Calculated properties

KAuSeS (space group Pmc2_1) by HSE06 (remark: doubtful: it includes the strain energy of another functional's geometry) -> ΔH_mix relative to KAuSe2 (P4/mbm) and KAuS2 (P4/mbm) 4.375 meV per atom
LaBrI2 (space group P2_1/m) by r2SCAN+D3(BJ) -> formation energy from the elements -2.21 eV/atom
CdZnSeTe (space group P3m1) by GGA-PBEsol -> lowest zone-center optical phonon frequency (negative if imaginary) 21.95 cm^-1
Heusler Co2MnSb by HSE06 -> cell volume per atom 13.4 Å3/atom
TiWGeSi3 (space group P4mm) by PET-OMAD-S (machine-learned potential) -> bulk modulus 163 GPa
Na2BeGeSeS3 (space group P1) by HSE06 -> calculated band-gap energy 3.72 eV
LiZrRhSn (space group F-43m), -0.75% biaxial strain in the (001) plane by evGW@r2SCAN -> calculated band-gap energy 1.74 eV
AgCu2Sn4 (space group R-3m) by HSE06 -> formation energy from the elements 0.04 eV/atom
Ba2In2O5 (space group I-42m) by HSE06 -> calculated band-gap energy 3.02 eV; vs measured: Ba2In2O5 (Ima2): optical gap 2.94 eV (at an unstated temperature, by diffuse reflectance spectroscopy, on a polycrystal)
A15 Ti3Ir (space group Pm-3n) by optB88-vdW -> formation energy from the elements -0.60 eV/atom
BeCu2GeTe4 (space group I-4) by r²SCAN -> formation energy from the elements -0.21 eV/atom
InSeF (space group P6_3mc) by SevenNet-0 (machine-learned potential) (remark: without LO-TO splitting) -> top zone-centre optical mode 259 cm^-1
Cs3F2I (space group P-3m1) by r2SCAN+SOC -> formation energy from the elements -2.47 eV/atom
Ca4PBiO (space group I4mm) by mBEEF -> CBM effective mass 0.29 m_e
HfRh4Zn2Al (space group P4/mmm) by PET-MAD-S 1.6 (machine-learned potential) -> GH 89.16 GPa, Hill-averaged Young's modulus 229.9 GPa, elastic stiffness coefficient c11 296.9 GPa, elastic stiffness coefficient c12 97.38 GPa, elastic stiffness coefficient c13 142.4 GPa, elastic stiffness coefficient c33 278.6 GPa
ordered ZnS0.6Te0.4 (space group Imm2) by LDA -> CBM effective mass 0.11 m_e
Ni2In-type MnCoGe by r²SCAN (remark: without LO-TO splitting) -> top zone-centre optical mode 301 cm^-1
MgCdSTe (space group Pmm2), -4.5% biaxial strain in the (001) plane by GGA-PBEsol -> calculated smallest direct gap 0.882 eV
LuSb2O4Cl (space group P4/mmm), +1.6% biaxial strain in the (100) plane by LDA -> calculated band-gap energy 0.80 eV
Pb3Cd2SeTe4 (space group R-3m) by GGA-PBEsol -> lowest zone-center optical phonon frequency (negative if imaginary) 27.52 cm^-1
BeZnGe2As4 (space group I-4) by revPBE0 -> cell volume per atom 21.5 Å3/atom
Au5Al3 (space group P4/mmm) by GGA-PBEsol -> lowest zone-center optical phonon frequency (negative if imaginary) 30.00 cm^-1
MgGeO2 (space group P6_3mc) by rVV10 (remark: doubtful) -> CBM effective mass 0.58 m_e
MgZn4Se2STe2 (space group Cm) by HISS+SOC -> calculated band-gap energy 2.43 eV